Simulation summary

1. tetragonal Zn2Au (I4/mmm, no. 139), +2.25% strain applied along the [110] axis: PBEsol (remark: doubtful) ΔE vs. the undeformed cell 2.493 meV per atom
2. SnZrS2Se2, two-dimensional crystal: LDA mean nearest-neighbour distance 2.592 Å, distance between the outermost atomic planes 3.278 Å, a-axis length 3.624 Å, unit-cell parameter b 6.469 Å, average distance from the Zr site to its 6 nearest neighbors 2.627 Å
3. rhombohedral ErLaPAs (R3m, no. 160), +0.5% strain applied along the [0001] axis: PBE a-axis length 4.193 Å, lattice constant c 20.61 Å, density 6.539 g/cc, mean nearest-neighbour distance 2.927 Å, minimum distance from P to its nearest neighbors 2.891 Å, distance from P to its farthest first-shell neighbor 2.989 Å
4. monoclinic ordered PtSi0.25Ge0.75 (Pm, no. 6), biaxial ε_∥ = +3%, (001) plane: PBEsol electronic density of states near the Fermi level (within about 0.2 eV) 0.255 states/eV per atom, ΔE vs. the undeformed cell 19.47 meV per atom, ⟨σ_∥⟩ (tension positive) 6.324 GPa
5. Ga2Ge2O7 (Fd-3m): MACE-MPA-0 (machine-learned potential) lowest q = 0 optical phonon frequency ν_opt (minus sign if imaginary) -140.3 cm^-1
6. tetragonal ordered Zr0.5Ti0.5O2 (I-4m2, no. 119), biaxial ε_∥ = -2%, (001) plane: MACE-MPA-0+D3(BJ) (machine-learned potential) mean atomic volume 13.0 A^3/atom
7. trigonal Bi2Se (P-3m1, no. 164), biaxial ε_∥ = +1.2%, (10-10) plane: PBEsol electronic density of states near the Fermi level (within about 0.4 eV) 0.426 states/eV per atom, ΔE vs. the undeformed cell 1.588 meV per atom, ⟨σ_∥⟩ (tension positive) 0.704 GPa
8. hexagonal diamond Si, biaxial ε_∥ = -2.25%, (0001) plane: revPBE (remark: without LO-TO splitting) maximum zone-center phonon frequency (no LO-TO splitting) 516 cm^-1 [observed: unstrained Si (4-layer polytype, P63/mmc): highest zone-centre phonon 516 cm⁻¹ (powder, Raman at room temperature)]
9. orthorhombic ordered Ta0.5Nb0.5As (Imm2, no. 44), biaxial ε_∥ = +0.8%, (100) plane: r2SCAN a-axis length 3.418 Å, unit-cell parameter b 3.486 Å, lattice constant c 11.85 Å, density 9.971 g/cc, mean nearest-neighbour distance 2.626 Å, minimum distance from As to its nearest neighbors 2.624 Å
10. trigonal ordered Hg0.5Zn0.5S (P3m1, no. 156), biaxial ε_∥ = -1.2%, (0001) plane: PET-OMat-S+D3(BJ) (machine-learned potential) (remark: without LO-TO splitting) maximum zone-center phonon frequency (no LO-TO splitting) 333 cm^-1
11. monoclinic ordered Cd0.5Zn0.5O (Cm, no. 8), biaxial ε_∥ = +1%, (001) plane: PBEsol mean atomic volume 13.9 A^3/atom
12. zinc-blende CdTe (F-43m), +1.5% biaxial strain in the (001) plane: r2SCAN (remark: without LO-TO splitting) maximum zone-center phonon frequency (no LO-TO splitting) 135 cm^-1 [observed: unstrained CdTe (F-43m): highest zone-centre phonon 141 cm⁻¹ (Raman scattering)]